* SrAl2HfO6 (R32): optB88-vdW calculated energy band gap 3.80 eV
* monoclinic Co<sub>3</sub>Pt<sub>2</sub>Mn (C2/m), -0.75% uniaxial strain along [010]: PET-OMat-S (machine-learned potential) strain energy 0.473 meV/atom, uniaxial stress (tension positive) -1.756 GPa
* HfSeI2 (R3m): GLLB-SC direction-averaged hole mass m<sub>h</sub> (harmonic mean) 2.260 m_e
* CeSF (P4/nmm): r²SCAN net magnetization 0.33 Bohr magnetons per atom
* tetragonal Sn<sub>2</sub>Pb<sub>2</sub>SSe<sub>3</sub> (P4mm): r²SCAN mean atomic volume 28.0 A^3/atom
* tetragonal GeTiO<sub>3</sub> (P4mm), at 4 GPa: HSE06+BSE E<sub>b</sub>^exc of the direct-exciton ground state 0.472 eV, n<sub>BSE</sub>(589 nm) 2.595
* orthorhombic IrLaMgGe<sub>2</sub> (F222), F222 order: HSE (remark: doubtful: it includes the strain energy of another functional's geometry) ΔE vs. I-4m2 order 20.89 meV/atom
* monoclinic Sn<sub>3</sub>Cd<sub>3</sub>S<sub>4</sub>Se<sub>2</sub> (C2/m): N12-SX calculated energy band gap 0.63 eV
* tetragonal Co<sub>4</sub>Ni (I4/mmm): PBEsol+SOC near-Fermi-level density of states (DOS, window half-width ≈ 0.2 eV) 1.149 states/eV per atom, largest on-site spin moment 1.664 μB, highest atom-resolved orbital moment m<sub>L</sub> in absolute value 0.078 μB
* monoclinic C<sub>12</sub>H<sub>12</sub>O<sub>4</sub> (C2/m), at 4.5 GPa: r2SCAN+D4 mean atomic volume 7.3 A^3/atom; vs experiment: C12H12O4 (C2/m) at ambient pressure: volume = 9.20 Å³/atom (293 K, diffraction)
* MnO2 (I4/m): optPBE-vdW (remark: not the ground state) net magnetization 1.00 Bohr magnetons per atom
* hexagonal CrMoNb<sub>2</sub>N<sub>4</sub> (P-6m2): SevenNet-l3i5 (machine-learned potential) bulk modulus 296 GPa
* triclinic C<sub>10</sub>H<sub>6</sub>I<sub>2</sub>N<sub>2</sub>O<sub>4</sub> (P-1): r2SCAN+D3(BJ) mean atomic volume 13.1 A^3/atom
* cubic NbZr<sub>3</sub>N (Pm-3m): MS0 formation energy -0.71 eV per atom
* monoclinic Al<sub>2</sub>In<sub>3</sub>N<sub>3</sub>P<sub>2</sub> (Cm): GGA-PBEsol formation energy -0.35 eV per atom
* orthorhombic CIF<sub>3</sub> (Cmc2<sub>1</sub>), -1.5% biaxial strain in the (010) plane: HSE06+BSE E<sub>b</sub>^exc of the direct-exciton ground state 2.351 eV
* tetragonal Ca<sub>2</sub>Ba<sub>2</sub>Sb<sub>2</sub>Se (I4/mmm): DFT-LDA CBM effective mass 0.20 m_e
* Zr3Ta5N8 (Amm2), on the lattice of Ta5Nb3N8: r²SCAN bulk modulus 375 GPa
* orthorhombic TiHfO<sub>4</sub> (Cmmm): HSE calculated E<sub>g</sub>^dir 3.908 eV, VRH shear modulus G 119.8 GPa, modulus of elasticity (Hill average) 308.1 GPa, ν<sub>H</sub> 0.286, longitudinal wave velocity of the polycrystalline aggregate 7.507 km s⁻¹, v<sub>t</sub> (polycrystal) 4.109 km s⁻¹
* rhombohedral Sn<sub>2</sub>LiCa<sub>4</sub> (R-3m): PET-OMat-S (machine-learned potential) lowest optical phonon frequency at Γ (imaginary shown as negative) 67.06 1/cm
* rhombohedral Li<sub>2</sub>SiSO<sub>6</sub> (R3): GGA-PBEsol bulk modulus 115 GPa
* BTe3O3F15 (P63/m): PET-OMAD-S+D3(BJ) (machine-learned potential) mean atomic volume 15.3 A^3/atom; vs experiment: volume = 15.40 Å³/atom (diffraction)
* cubic ZnRh<sub>7</sub> (Fm-3m): r²SCAN formation energy -0.10 eV per atom
* tetragonal Ti<sub>3</sub>Hf<sub>2</sub>CN<sub>4</sub> (I4mm): DFT-LDA near-Fermi-level density of states (DOS, window half-width ≈ 0.2 eV) 0.361 states/eV per atom